DFT results

When Fe2Co3Ni3 in P-4m2 is calculated with DFT (PBEsol), the mean atomic volume is 10.6 Å³ per atom.
When ordered Ta0.5Nb0.5P in Imm2 is calculated with SevenNet-l3i5 (machine-learned potential), the mean atomic volume is 16.1 Å³ per atom.
We ran RPBE on ordered InP0.75As0.25 in R-3m and found that its mean atomic volume is 23.0 Å³ per atom.
When KRuO4 in I41/a (+1.5% biaxial strain in the (110) plane) is calculated with DFT (PBEsol), the mean atomic volume is 16.9 Å³ per atom. In experiments on unstrained KRuO4 (I41/a), the volume is 17.03 Å³/atom (diffraction).
We ran MACE-MPA-0 (machine-learned potential) on SiC in P3m1 and found that its mean atomic volume is 10.6 Å³ per atom. Measurements on SiC (R3m) find a volume of 10.33 Å³/atom (diffraction).
When ordered Hf0.25Ti0.75O2 in P2/m ((001)-plane biaxial strain: +2.4%) is calculated with PET-MAD-S 1.6 (machine-learned potential), the mean atomic volume is 11.1 Å³ per atom.
When TaTi3Si4 in Pm is calculated with PET-OMAD-S (machine-learned potential), the mean atomic volume is 14.6 Å³ per atom.
When Ge5Si in I-4m2 is calculated with DFT (r2SCAN), the mean atomic volume is 22.3 Å³ per atom.
When MoWS2Se2 in P3m1 is calculated with PBE+D3(BJ), the mean atomic volume is 18.5 Å³ per atom.
We ran DFT (PBE) on SiZrO4 in I-4m2 and found that its mean atomic volume is 11.7 Å³ per atom. Experiment gives SiZrO4 (I41/amd) a volume of 10.95 Å³/atom (diffraction).
We ran MACE-MPA-0 (machine-learned potential) on RbKTe3 in Cmc21 and found that its mean atomic volume is 42.7 Å³ per atom.
When Sn3GeSi2N8 in C2 (+1.6% strain applied along the [010] axis) is calculated with DFT (PBE), the mean atomic volume is 12.7 Å³ per atom.